Calculated properties

We ran PET-OMAD-S (machine-learned potential) on La2O3 [R-3c] and found that its volume is 18 Å³ per atom. Measurements on La2O3 (Ia-3) find a volume of 18.62 Å³/atom (diffraction).

We ran r²SCAN on In5AlN3P3 [P3m1] and found that its volume is 19 Å³ per atom.

When BeZnTe2 (beryllium zinc telluride) [I-42d] is calculated with HSE, the volume is 25 Å³ per atom.

When beta-Ti3Au [Pm-3n] is calculated with HISS, the volume is 16 Å³ per atom. In the lab, it shows a volume of 16.54 Å³/atom (diffraction).

When Si6C3Sn2Ge [Fmm2] is calculated with PET-MAD-S 1.6 (machine-learned potential), the volume is 18 Å³ per atom.

When Ga3AlN2As2 [Cm] is calculated with LDA, the volume is 16 Å³ per atom.

When B19 VPt [Pmma] (+4.5% uniaxial strain along [001]) is calculated with PET-OMAD-S (machine-learned potential), the volume is 14 Å³ per atom. In the lab, unstrained VPt (P4/mmm) shows a volume of 14.08 Å³/atom (diffraction).

We ran optB88-vdW on BaTi2Ir2 [I4/mmm] and found that its volume is 22 Å³ per atom.

When BaNiPF [P4/nmm] (+0.8% biaxial strain in the (001) plane) is calculated with PET-MAD-S 1.6 (machine-learned potential), the volume is 19 Å³ per atom.

When intermetallic CrAl3 [I4/mmm] is calculated with GGA-PBEsol (remark: not the ground state), the volume is 14 Å³ per atom.

We ran r²SCAN on Sr2SeTe [P4/mmm] and found that its volume is 35 Å³ per atom.

We ran GFN1-xTB (tight binding) on B4P3N [Imm2] (biaxially strained by +1% in the (010) plane) and found that its volume is 14 Å³ per atom.

We ran rev-vdW-DF2 on ZrNbGe2Sb2 [P4mm] (biaxially strained by -3% in the (001) plane) and found that its volume is 20 Å³ per atom.

We ran HSE on InAl3P3Sb [R3m] and found that its volume is 24 Å³ per atom.

When hexagonal zirconium(II) oxide is calculated with GGA-PBEsol, the volume is 13 Å³ per atom. In experiments on ZrO (Fm-3m), the volume is 12.33 Å³/atom (diffraction).

When WV2S2Se4 [Cm] is calculated with HSE06+D3(BJ), the volume is 18 Å³ per atom.

When VTiCN [P2/m] is calculated with HISS, the volume is 9 Å³ per atom.

We ran revTPSS on AlRhH6 (aluminum rhodium hydride) [R-3m] and found that its volume is 7 Å³ per atom.

When Sr3PbSe4 (strontium lead selenide) [P4/mmm] (biaxially strained by -1% in the (001) plane) is calculated with r²SCAN, the volume is 30 Å³ per atom.

When B20 rhodium monogermanide [P2_13] is calculated with r²SCAN, the volume is 15 Å³ per atom. Experimentally, RhGe (Pnma) has a volume of 15.01 Å³/atom (diffraction).

We ran HSE on intermetallic Sc2NiIr [Cmmm] and found that its volume is 16 Å³ per atom.

When Sr6Bi3IBr2 [C2/m] (biaxially strained by +1.5% in the (001) plane) is calculated with optB88-vdW, the volume is 40 Å³ per atom.

We ran PET-OMAD-S+D3(BJ) (machine-learned potential) on MgZn2O3 (magnesium zinc oxide) [P3m1] (biaxially strained by +2% in the (0001) plane) and found that its volume is 12 Å³ per atom.

When Ge5SSe3Te [R3m] (biaxially strained by -0.5% in the (0001) plane) is calculated with GGA-PBEsol (remark: doubtful: it relaxed to a cell whose proportions differ from the given one's by over 8%), the volume is 22 Å³ per atom.